DFT results

The (010) face of orthorhombic Ni2GeSi [Pmc21] (slab thickness = 16.9 Å) was studied in PBEsol, where its surface energy equals 2.3 J/m2.
Within PBE, the (101) face of tetragonal Ta2Si [I4/mcm] (slab thickness = 5.8 Å) is found to have a density of states within about 0.2 eV of the Fermi level of 0.823 states/eV per atom.
Within LDA, the (11-20) face of trigonal CdHgSTe [P3m1] (slab thickness = 8.7 Å) is found to have an ionization energy of 5.6 eV.
Ta3HfMn2Sb2 [Pm] was studied in vdW-DF, where its density of states within about 0.4 eV of the Fermi level equals 0.694 states/eV per atom, its spin polarisation near the Fermi level equals 3.50 % and its largest spin moment on one atom equals 1.979 μB.
Within PBEsol, rhombohedral InGa4As4Sb [R3m] is found to have a shear modulus (Hill average) of 33.75 GPa, a Young's modulus (Hill average) of 85.50 GPa, an elastic constant C11 of 109.7 GPa, an elastic constant C12 of 39.78 GPa, an elastic constant C13 of 32.02 GPa and an elastic constant C33 of 123.2 GPa.
The (11-20) face of wurtzite ZnS (slab thickness = 5.8 Å) was studied in vdW-DF2, where its computed band gap equals 2.5 eV. As measured, bulk ZnS (2H, P63mc) has a band gap of 3.91 eV (2 K, gap at Gamma).
rhombohedral Cd2HfGeO6 [R3] was studied in MACE-MPA-0+D3(BJ) (machine-learned potential), where its energy of formation equals -2.2 eV/atom.
Within HSE06, 4H-SiC is found to have a computed widest gap near the Fermi level of 3.228 eV and a computed gap between filled and empty levels of 3.228 eV. In the lab, it shows a band gap of 3.26 eV (4H, 300 K).
Within PBE, a Sb dopant on a Sn site (SbSn) (next to 2 Ge and 2 Sn) in monoclinic Sn3Ge7 [Cm] (11.1% Sb substitution) is found to have a density of states within about 0.4 eV of the Fermi level of 0.126 states/eV per atom.
monoclinic Ti2Sn2MoSe10 [C2] was studied in rev-vdW-DF2, where its computed band gap equals 0.0 eV.
Within PBEsol, the (100) surface of Co2NiSi6 [I4/mmm] (7.5 Å film) is found to have a surface energy of 1.9 J/m2.
Cd3S2Se [I4/mmm] was studied in r2SCAN (remark: doubtful: the average over energy may be far from the value at the Fermi level itself, and can even change the other way), where its density of states within about 0.4 eV of the Fermi level equals 0.039 states/eV per atom.
rhombohedral MgInAlO4 [R3m] was studied in HSE06@PBE, where its computed widest gap near the Fermi level equals 4.268 eV and its computed gap between filled and empty levels equals 4.268 eV.
Within PBE, Sn substituting for Ta in HfTaSi [Fmmm] (1 in 12) is found to have a density of states within about 0.4 eV of the Fermi level of 0.525 states/eV per atom.
Within PBE, monoclinic Ga4PAs2Sb [Cm] (remark: doubtful: it includes the strain energy of another functional's geometry) is found to have an energy of formation of -0.3 eV/atom.
Within WC, tetragonal Cd4ZnSe5 [I-4m2] is found to have an energy of formation of -0.6 eV/atom.
A (0001)-oriented film of ReFe3 (thickness ≈ 10 Å, indexed as {0001} in the underlying hexagonal cell, Ir substituted for the outermost Fe) was studied in r2SCAN (remark: doubtful), where its density of states within about 0.2 eV of the Fermi level equals 0.774 states/eV per atom.
Within PBEsol, a neutral missing Ti atom (VTi) in cubic Ti2MnCo [Fm-3m] (32-atom supercell) is found to have a mean outward shift of the defect site's first shell of neighbours of 0.024 Å and a largest shift of a host atom of 0.089 Å.
Within PBE, a vanadium dopant on a Ti site in tetragonal HfTiO4 [I-4m2] (1 of 5 replaced) (remark: doubtful: it includes the strain energy of another functional's geometry) is found to have a substitution energy of 2.7 eV.
Within PBE+D3, a two-dimensional structure of rhombohedral In2SeS [R3m] (1-layer) is found to have a mean electron mass of 0.22 m_e.
Within PBE, cubic MoRu3 [Fm-3m] is found to have a net moment of 0.6 μB/atom.
orthorhombic RuCo3Ni2 [Pmmm] was studied in PET-OMat-S (machine-learned potential) (remark: without LO-TO splitting), where its top optical phonon equals 247 cm-1.
The (0001) face of hcp Ni (slab thickness = 16.1 Å) was studied in PBEsol, where its mean distance to the nearest neighbour equals 2.438 Å, its distance between the film's outermost nuclei equals 14.03 Å and its shortest distance between two atoms equals 2.432 Å.
Within PBE, the (110) face of zinc-blende ZnSe [F-43m] (slab thickness = 10.0 Å) is found to have an electron affinity of 3.7 eV. Measurements on it find an electron affinity of 4.12 eV ((110) face, photoemission ionisation energy minus band gap).